Calculated properties

Calculations on K2PtH4 in I4/mmm with LDA yield a calculated VBM–CBM gap of 2.45 eV.

Calculations on a (010)-oriented surface of Al2Ga3InSb6 in Cm, monoclinic (d_slab = 6.6 Å) with LAK yield a calculated VBM–CBM gap of 0.34 eV.

With r2SCAN, we obtain for a sheet of Al4TeSeO2 (remark: doubtful: the gap is so narrow that the bands may be crossed or inverted) a calculated VBM–CBM gap of 0.14 eV.

Calculations on the (11-20) surface of TlBi2 in P6/mmm (5.8 Å film) with r2SCAN yield a calculated VBM–CBM gap of 0.00 eV. As measured, bulk TlBi2 (P6/mmm) has a band gap of 0 eV (a metal, no gap).

Calculations on the (001) surface of γ-TeO2 in P212121 (17.6 Å film) with HSE06@PBE yield a calculated VBM–CBM gap of 4.19 eV. In experiments on bulk TeO2 (P41212), the optical gap is 3.5 eV.

Calculations on a sheet of YSbI6 in R3 (1 layer) with LDA yield a calculated VBM–CBM gap of 2.69 eV.

With HSE06@PBE, we obtain for an ultrathin sheet of Ga8S3Se5 a calculated VBM–CBM gap of 2.97 eV.

With rev-vdW-DF2, we obtain for a sheet of GeBiSbTe4 in R3m (2 layers) a calculated VBM–CBM gap of 0.49 eV. When bulk GeBiSbTe4 (trigonal, R-3m) is measured, the band gap is 0.2 eV.

With LDA (VWN), we obtain for rock-salt zinc telluride in Fm-3m, cubic a calculated VBM–CBM gap of 0.00 eV. Experiment gives ZnTe (F-43m) a band gap of 2.26 eV (298 K).

Calculations on Al2Ga4GeLi4Sn in Cm, monoclinic with r2SCAN+rVV10 yield a calculated VBM–CBM gap of 0.00 eV.

With PBEsol, we obtain for a (11-20)-oriented surface of SeSn2Te in R-3m, rhombohedral (d_slab = 6.5 Å) a calculated VBM–CBM gap of 0.00 eV.

With HSE06@PBE, we obtain for a (100)-oriented surface of AuI3Rb in C2/m, monoclinic (d_slab = 17.6 Å) a calculated VBM–CBM gap of 1.14 eV. As measured, bulk AuI3Rb (distorted double perovskite, monoclinic, C2/m) has a band gap of 1.11 eV (powder absorption spectroscopy).